Computed values

When CoCl2 (R-3m) is measured, the optical gap is 3.35 eV (single crystal, charge-transfer absorption edge).
Task: estimate the BLYP result for CdCl2-type cobalt chloride (remark: it relaxed far from the starting structure).
Answer: computed band gap 0.51 eV

In the lab, K3Ta2AsS11 (Cc) shows an optical gap of 2.21 eV (powder, electronic absorption spectroscopy).
Q: What does hybrid DFT (HSE06) give for K$_{3}$Ta$_{2}$AsS$_{11}$ (space group Cc)?
A: The computed band gap is 2.83 eV.